First-principles data

Compound; Symmetry; experimental value; Method; Average volume per atom [Å³ per atom]
B6MoTaTi; P-6m2; -; r²SCAN; 9
CsCl-type LuCd; Pm-3m; -; r²SCAN; 24
delafossite AgLuO2; -; -; r²SCAN; 16
Li2RbS4Sb; I-42m; -; r²SCAN; 25
FeInO4Zn; R3m; -; r²SCAN+U; 12
Sc2Al; P-62c; -; r²SCAN; 22
RbRh2VTe6; P-31m; -; r²SCAN+rVV10; 33
CrF5Ni; Immm; -; r²SCAN+U; 13
As2Cs2Ni; Immm; -; r²SCAN; 32
Cs4PdSn4; P3; -; r²SCAN; 45
CeSiTi; P4/nmm; -; PBE; 21
geikielite (MgO3Ti); R-3; volume 10.26 Å³/atom (diffraction); HSE06; 10